According to HSE, CaCuTeF (P4/nmm) has a calculated electronic band gap of 2.66 eV.
In the lab, BaZrN2 (P4/nmm) shows a band gap of 1.97 eV (polycrystal, optical absorption edge). According to LDA (VWN), BaZrN2 (P4/nmm) has a calculated electronic band gap of 0.98 eV.
According to GW (G0W0@PBEsol), ScInSb2S6 (R3m) ((0001) biaxial strain, ε = +1.5%) has a calculated electronic band gap of 1.05 eV.
According to GGA-PBEsol, Zn3MoO6 (R3) (ε_biax = +2% in the (0001) plane, all other strains zero) has a calculated electronic band gap of 1.86 eV.